First-principles data

| formula | space group | system | method | remark | result | experiment |
|---|---|---|---|---|---|---|
| Sn3SiC4 | P-43m, #215 | +1.6% (001) biaxial strain | LDA | - | lowest q = 0 optical phonon frequency ν_opt (minus sign if imaginary) 141.1 cm^-1; mean clamped-ion dielectric constant 9.184; n∞ (orientational average) 3.030 | - |
| LaBiAl2O6 | P42/mcm | - | PBEsol | - | volume 11 A^3/atom | - |
| In2O3 | Pbca, #61 | -3% (001) biaxial strain | PBE | - | calculated minimum direct band gap 0.969 eV | unstrained In2O3 (cubic, Ia-3): band gap = 2.8 eV (direct) |
| Cs2ReCl6 | Fm-3m, #225 | - | LDA | - | maximum local spin moment 2.061 μ_B; isotropic shear modulus μ (Hill approximation) 11.51 GPa; E_Hill 29.43 GPa; C11 33.31 GPa; C12 16.55 GPa; C44 14.23 GPa | - |
| Mg2SnSiN4 | I-4, #82 | -1.6% axial strain in the [001] direction | PBE | - | lowest q = 0 optical phonon frequency ν_opt (minus sign if imaginary) 224.1 cm^-1; mean clamped-ion dielectric constant 5.285; n∞ (orientational average) 2.299; Δn (ne − no) 0.092 | - |
| Heusler Ru2FeSn | - | - | LAK | - | density of states N(E) averaged over approximately EF ± 0.2 eV 0.435 states/eV per atom; mean Fermi velocity ⟨vF⟩ 5.032 10⁵ m/s; spin polarization ratio near the Fermi energy -4.40 %; maximum local spin moment 3.370 μ_B | ordered moment = 3.16 μB (for Fe, 15 K, neutron powder diffraction) |
| Y2ScInN4 | R3m, #160 | -2.4% (0001) biaxial strain | SevenNet-l3i5 (machine-learned potential) | - | volume 13 A^3/atom | - |
| VOCl | Pmmn | +1.5% biaxial strain in the (001) plane | r2SCAN+D3(BJ) | - | a 3.370 angstrom; unit cell dimension b 3.796 angstrom; lattice parameter c 7.768 angstrom; ρ 3.422 g/cc; mean nearest-neighbour (NN) spacing 2.107 angstrom; minimum first-shell coordination distance d_min of V 1.973 angstrom | VOCl (Pmmn): a = 3.3, b = 3.78, c = 7.91 Å (diffraction, on the paper's own axes); unstrained VOCl (FeOCl type, Pmmn): density = 3.44 g/cm³ (298 K, pycnometer) |
| KLiH2S2 | P-4m2, #115 | under 4 GPa pressure | GW (G0W0@LDA) | - | calculated Eg 4.9 eV | - |
| Zr2WTaSi4 | Pm | - | PBEsol | doubtful: it includes the strain energy of another functional's geometry | formation energy -0.6 eV/atom | - |
| Ga5BN3P3 | Cm, #8 | - | PBE | - | density of states N(E) averaged over approximately EF ± 0.4 eV 0.048 states/eV per atom | - |
| In2GaAl3N6 | P3m1 | at 5 GPa | PBE | without LO-TO splitting | top zone-centre optical mode 814 cm^-1 | - |
| AlPb2TaO6 | Amm2, #38 | - | SevenNet-l3i5 (machine-learned potential) | - | bulk modulus 171 GPa | - |
| PbFe2SnO6 | P4/mmm, #123 | under 1.5 GPa pressure | PBE | - | calculated Eg 0.0 eV | - |
| W2Mo | P-3m1, #164 | -1.5% (0001) biaxial strain | revPBE | - | density of states N(E) averaged over approximately EF ± 0.2 eV 0.490 states/eV per atom; mean Fermi velocity ⟨vF⟩ 8.084 10⁵ m/s | - |
| PdTe2 | Pa-3 | - | LDA | - | lowest q = 0 optical phonon frequency ν_opt (minus sign if imaginary) 62.18 cm^-1 | - |
| Se | Pmma, #51 | - | PBE | - | density of states N(E) averaged over approximately EF ± 0.2 eV 0.496 states/eV per atom | - |
| Zn3Al2Ge3N8 | Pm, #6 | - | MACE-MPA-0 (machine-learned potential) | - | lowest q = 0 optical phonon frequency ν_opt (minus sign if imaginary) 58.89 cm^-1 | - |
| HfGeO4 | Cmmm, #65 | [001], [100] shear strain component = +3.6% | r2SCAN | - | strain energy Es 8.008 meV per atom; stress in shear 6.538 GPa | - |
| Ge2Si3C5 | P3m1, #156 | - | optB88-vdW | - | calculated Eg 2.1 eV | - |
| Ca2ScNbO6 | I4/m, #87 | - | PBEsol | - | volume 12 A^3/atom | - |
| InGaO3 | Cm, #8 | +0.75% axial strain in the [010] direction | PBEsol | - | volume 12 A^3/atom | unstrained InGaO3 (P63/mmc): volume = 11.42 Å³/atom (diffraction) |
| Ti2CO | R-3m, #166 | -1% (11-20) biaxial strain | MACE-MPA-0 (machine-learned potential) | - | volume 10 A^3/atom | - |
| Ta2W3CN4 | Cm, #8 | - | r2SCAN+rVV10 | - | density of states N(E) averaged over approximately EF ± 0.2 eV 0.340 states/eV per atom | - |